Calculated properties

NaLiSn2Br6 (R3), Bi substituting for Sn (site 1 of 2), 1 in 6 by PBEsol => calculated width of the largest electronic gap close to E_F 1.590 eV, calculated HOMO-LUMO gap 0.000 eV
In4Ga2P3As3 (P-4m2) by LAK => calculated width of the largest electronic gap close to E_F 1.175 eV, calculated HOMO-LUMO gap 1.175 eV
ordered Sn0.5GeSi1.5N4 (Imm2, #44), C_N (next to 2 Ge and 2 Si), 1 in every 16 substituted by RS-DDH (remark: doubtful: the run may have ended in a false, metastable or unconverged electronic or spin state) => calculated width of the largest electronic gap close to E_F 2.102 eV, net spin magnetic moment per cell 0.001 Bohr magnetons, largest local spin magnetic moment μ_spin 0.001 Bohr magnetons
GaB4P4Sb (I-4, #82), Sb_P⁰, 30-site supercell by B3LYP => calculated width of the largest electronic gap close to E_F 2.154 eV, calculated HOMO-LUMO gap 2.154 eV
Mg3Pb12Te2S10Se3 (Cm, #8), closely spaced dopants by r²SCAN+SOC => calculated width of the largest electronic gap close to E_F 0.448 eV, calculated HOMO-LUMO gap 0.448 eV
trirutile-type NiTa2O6, Ga_Ni, 1 in every 4 substituted by EV93 => calculated width of the largest electronic gap close to E_F 1.090 eV, calculated HOMO-LUMO gap 0.000 eV
Mg2Cd3ZnS6 (P3m1, #156), In_Cd (site 1 of 3), 1 in every 12 substituted by HSE06 => calculated width of the largest electronic gap close to E_F 1.980 eV, calculated HOMO-LUMO gap 0.000 eV
Ag2InGaTe4 (I-42m) by HSE06 => calculated width of the largest electronic gap close to E_F 0.619 eV, calculated HOMO-LUMO gap 0.619 eV; vs experimental value: AgGa0.5In0.5Te2 (alloy, I-42d): band gap 1.14 eV (film, optical absorption)
MgGaAlO4 (Cm, #8), Zn_Al (6-fold site), 1 in every 8 substituted by HSE06 => calculated width of the largest electronic gap close to E_F 3.892 eV, calculated HOMO-LUMO gap 1.233 eV, net spin magnetic moment per cell 1 Bohr magnetons, largest local spin magnetic moment μ_spin 0.311 Bohr magnetons
zircon LuVO4, Er_Lu, 1 in every 6 substituted by HSE06 (remark: doubtful) => calculated width of the largest electronic gap close to E_F 4.589 eV; vs experimental value: undoped LuVO4 (I41/amd): band gap 3.87 eV (luminescence excitation spectra)
LiMgBN2 (I-4m2) by HSE06 => calculated width of the largest electronic gap close to E_F 3.823 eV, calculated HOMO-LUMO gap 3.823 eV
MgMnVP2O8F2 (P-1, #2), neutral vanadium interstitial, 30-site supercell by revPBE0 (remark: doubtful) => calculated width of the largest electronic gap close to E_F 2.454 eV